Task: estimate the rev-vdW-DF2 result for Ge4Ni4Pd3 (Imm2).
Answer: density of states within about 0.4 eV of the Fermi level 0.428 states/eV per atom

Q: What does PBEsol give for ordered Sn0.5Ge0.5 (P2_1)?
A: The volume is 25 Å³/atom.

Task: estimate the r2SCAN+D4 result for ordered Hg0.5Zn0.5Se (Pna2_1).
Answer: volume 26 Å³/atom

Task: estimate the MACE-MPA-0 (machine-learned potential) result for the (10-10) Al2CGa surface (P6_3/mmc) (10.6 Å thick film).
Answer: surface energy 1.2 J/m2

Task: estimate the WC result for CuLaO3 (R-3c).
Answer: density of states within about 0.4 eV of the Fermi level 0.262 states/eV per atom

Task: estimate the r2SCAN result for InNi2O4 (I4_1/amd).
Answer: density of states within about 0.4 eV of the Fermi level 0.367 states/eV per atom, spin polarisation near the Fermi level 97.98 % and largest spin moment on one atom 1.341 μB

Task: estimate the PET-MAD-S 1.6 (machine-learned potential) result for the (111) IrRh3 surface (Pm-3m) (4.4 Å thick film).
Answer: surface energy 2.5 J/m2

In the lab, bulk FeSb2 (marcasite, orthorhombic Pnnm) shows a band gap of 0.03 eV (single crystal, four-probe resistivity).
Q: What does PBEsol give for the (001) FeSb2 surface (Pnnm) (7.8 Å thick film) (remark: doubtful)?
A: The theoretical band gap is 0.0 eV.

Task: estimate the LDA result for the (100) surface of Ca2MgSe3 (Immm) (4.0 Å film).
Answer: electron affinity 2.9 eV

Q: What does HSE06 give for AsB5Ga2N6 (Cm)?
A: The theoretical widest gap near the Fermi level is 1.156 eV and the theoretical gap between filled and empty levels is 1.156 eV.

Task: estimate the r2SCAN result for O_N (site 2 of 8) in HfMo4N8W3 (Pm) (1 of 16 replaced).
Answer: substitution energy -1.5 eV

Task: estimate the LDA result for the (100) Bi2F2OSr2Ti2 surface (I4/mmm) (4.1 Å thick film).
Answer: electron affinity 3.3 eV

Q: What does LDA give for a nanosheet of BiSb5Se6Te3 (Cm) (thickness 1 layer) (remark: doubtful: it includes the strain energy of another functional's geometry)?
A: The formation energy is -0.1 eV/atom.

Task: estimate the HSE12+SOC result for a (100) film of Na2Tl3Br5 (about 13 Å thick (on the ordered crystal's own axes), with In for the outermost Tl).
Answer: electron affinity 3.0 eV

Task: estimate the PBEsol result for Ag8In2Sn (C2/m).
Answer: lowest optical phonon at the zone centre (negative if imaginary) 61.07 cm⁻¹

Task: estimate the HISS result for the (001) surface of Pb4CdS5 (I4/m) (11.7 Å film).
Answer: theoretical band gap 2.4 eV